ZrGeSiN4 in Imma, no. 74
functional: MS0
conduction-band effective mass: 0.37 m0

Al2ScZn in F-43m, no. 216
functional: r²SCAN
remark: doubtful
average vF: 6.673 10⁵ m/s

ordered ZrS0.5Se1.25Te0.25 in P3m1, no. 156
functional: r2SCAN+rVV10
DOS within ~0.4 eV of EF: 0.198 states/eV per atom

Mn4CP in I422, no. 97
functional: MS-B86bl
net magnetization: 1.47 Bohr magnetons per atom

ordered ZnI0.5Br1.5 in P-4m2, no. 115
functional: PBEsol
ΔHf: -0.36 eV/atom

ordered In0.5Al0.5As0.75Sb0.25 in R3m, no. 160
functional: PET-OMat-S (machine-learned potential)
lowest zone-center optical phonon frequency (negative if imaginary): 30.73 1/cm

LaPdCu2 in R3m, no. 160
functional: PET-OMat-S (machine-learned potential)
mean atomic volume: 19.6 Å3/atom

NaNiO2 (sodium nickel dioxide) in P21/c, no. 14
functional: r2SCAN+rVV10
largest on-site spin moment: 0.863 Bohr magnetons
measured: NaNiO2 (monoclinic Jahn-Teller distorted layered structure, C2/m): ordered moment = 1 μB (powder, for Ni, neutron diffraction)

ordered BaSrTiSe3.5S0.5 in P1, no. 1
functional: MACE-MPA-0 (machine-learned potential)
mean atomic volume: 31.6 Å3/atom

Rb2CN2 (rubidium cyanamide) in C2/m, no. 12
functional: PET-MAD-S 1.6 (machine-learned potential)
ΔHf: -0.60 eV/atom

CaRu2P2 in I4/mmm, on the lattice of CaCo2P2
functional: HSE06
lowest zone-center optical phonon frequency (negative if imaginary): 184.3 1/cm

CuHg2InTe4 in Cm, no. 8
functional: HISS
theoretical energy gap: 0.77 eV

MgHgZnSe3 in P3m1, -2% biaxial strain in the (11-20) plane
functional: HSE06
theoretical Eg^dir: 1.181 eV
total energy per atom referenced to zero strain: 5.734 meV atom⁻¹
average in-plane normal stress (+ tensile, − compressive): -1.739 GPa

ordered MgGe2Te0.5SSe1.5 in Cm, no. 8
functional: PBEsol
ΔHf: -0.52 eV/atom

CoSnCl5F in P1, no. 1
functional: HSE06
remark: doubtful: it includes the strain energy of another functional's geometry
ΔE_mix vs. R-3 CoSnF6 and R-3 CoSnCl6: 35.68 meV atom⁻¹

SrMg2H6 in P-31m
functional: HSE06
mean atomic volume: 13.0 Å3/atom

M'-gadolinium orthotantalate, under biaxial strain of +2% in the (001) plane
functional: PBEsol
net magnetization: 1.17 Bohr magnetons per atom
measured: unstrained GdTaO4 (C2/c): saturation moment per atom = 1.147 μB (powder, saturating magnetisation at 2 K and 9 T)

Ag2ZnTiS4 in I-4
functional: r²SCAN
remark: without LO-TO splitting
highest-frequency Γ mode without LO–TO splitting: 403 1/cm

ordered ZnTe0.25Se0.75 in P-43m, no. 215
functional: r²SCAN
mass density: 5.382 g cm⁻³
average nearest-neighbour interatomic distance: 2.489 angstrom
lattice constant a: 5.781 angstrom
mean interatomic distance between tellurium and its 4 nearest neighbouring atoms: 2.592 angstrom
mean interatomic distance between selenium and its 4 nearest neighbouring atoms: 2.475 angstrom

Cs4AuBr2Cl in P2/m, no. 10
functional: r²SCAN
ΔHf: -1.69 eV/atom

SnGeSe4 in C2/m, +1.5% biaxial strain in the (100) plane
functional: r2SCAN+D3(BJ)
lattice constant a: 13.76 angstrom
lattice parameter b: 3.772 angstrom
lattice parameter c: 6.538 angstrom
mass density: 5.615 g cm⁻³
average nearest-neighbour interatomic distance: 2.610 angstrom
shortest Se–neighbor distance in the first coordination shell: 2.576 angstrom

Li3NbO4 in I-42m
functional: DSH
theoretical energy gap: 9.03 eV

NbPdAl in P63/mmc, no. 194
functional: HSE06
DOS within ~0.2 eV of EF: 0.545 states/eV per atom
arithmetic mean of the Voigt and Reuss shear moduli: 50.61 GPa
Young's modulus E in the Hill approximation: 138.3 GPa
C11: 284.2 GPa
C12: 132.6 GPa
C13: 123.6 GPa

HfTaIn4 in P4/mmm, no. 123, +2% (001) biaxial strain, out-of-plane dimension fixed
functional: r²SCAN
lowest zone-center optical phonon frequency (negative if imaginary): 61.78 1/cm

Al4SiC4 in P63mc, no. 186
functional: PBEsol
lowest zone-center optical phonon frequency (negative if imaginary): 80.57 1/cm

Cu2SnS3 (dicopper tin trisulfide) in Imm2, no. 44, P = 12 GPa
functional: HSE06
mean atomic volume: 17.9 Å3/atom
measured: Cu2SnS3 (Cc) at ambient pressure: volume = 20.06 Å³/atom (293 K, diffraction)

Al3NPAs in Imm2, no. 44, under uniaxial strain of +1% in the [010] direction, other dimensions fixed
functional: PET-OMat-S (machine-learned potential)
total energy per atom referenced to zero strain: 1.007 meV atom⁻¹
uniaxial stress σ (positive in tension): 1.821 GPa

In2AgZn in Pm, no. 6
functional: HSE06
mean atomic volume: 21.3 Å3/atom

TiSi3C4 in P-4m2, no. 115
functional: AK13
direction-averaged hole mass mh (harmonic mean): 0.710 m0

stannite Cu2HgSiTe4, under biaxial strain of +3% in the (110) plane
functional: LDA
remark: without LO-TO splitting
highest-frequency Γ mode without LO–TO splitting: 334 1/cm

RuNi3Si8 in Pm-3m, no. 221, under biaxial strain of +1.6% in the (001) plane
functional: r²SCAN
mass density: 5.117 g cm⁻³
average nearest-neighbour interatomic distance: 2.355 angstrom
shortest Ru–neighbor distance in the first coordination shell: 2.409 angstrom
first-shell Ru bond distance (max.): 2.409 angstrom
ε⊥ (normal to the (001) plane): -2.146 %

Sc3VO4Cl4 in Fmm2, no. 42
functional: r2SCAN+D3(BJ)
remark: without LO-TO splitting
highest-frequency Γ mode without LO–TO splitting: 671 1/cm